GeSi₃ (P-4m2, No. 115), at 3 GPa by revTPSS => calculated smallest direct gap 0.478 eV
RbAgPbF₆ (P312, No. 149) by AM05 => calculated smallest direct gap 0.933 eV
Y₂PbSnO₆ (R-3, No. 148) by evGW@r2SCAN => calculated smallest direct gap 4.791 eV
B₄N₂PAs (R3m, No. 160), -1.5% uniaxial strain along [0001], other dimensions held by HSE => calculated smallest direct gap 1.696 eV, energy relative to the unstrained cell 3.994 meV/atom, uniaxial stress, positive in tension -9.498 GPa
AuGaSTe (I2₁2₁2₁, No. 24), on the lattice of AgGaSTe by HSE => calculated smallest direct gap 0.619 eV
Ga₂Te₅ (I4/m, No. 87), -2.4% biaxial strain in the (001) plane by HSE => calculated smallest direct gap 1.508 eV [measured: Ga2Te5 (I4/m): smallest direct gap 1.36 eV (film, optical absorption corrected for scattering)]
BaMgLa₂O₅ (Immm, No. 71) by r2SCAN+D3(BJ)-ATM => calculated smallest direct gap 3.272 eV
thortveitite-type Sc₂Si₂O₇, +1% uniaxial strain along [001] by optB86b-vdW => calculated smallest direct gap 4.543 eV
BaPtO3 (Cmcm) by HSE => calculated smallest direct gap 2.532 eV
palmierite-type Ba₃Nb₂O₈ (R-3m, No. 166), -1.6% biaxial strain in the (0001) plane by HSE => calculated smallest direct gap 6.294 eV
BeHgCdTe₃ (Imm2, No. 44), on the lattice of BeHgZnTe3 by revPBE0 => calculated smallest direct gap 2.262 eV
Zn₂Cd₂SSe₂Te (Amm2, No. 38) by HSE12s => calculated smallest direct gap 1.494 eV
K2TeCl4I2 (I4/m) by vdW-DF3-opt2 => calculated smallest direct gap 2.219 eV
Ge₅SSeTe₃ (Cm, No. 8), -1% biaxial strain in the (001) plane by GGA-PBEsol => calculated smallest direct gap 0.425 eV
GaAlN₂ (Pmmn, No. 59) by MN12-SX => calculated smallest direct gap 4.226 eV
Li₂InGaO₄ (I-4, No. 82) by DD-r2SCANH => calculated smallest direct gap 5.368 eV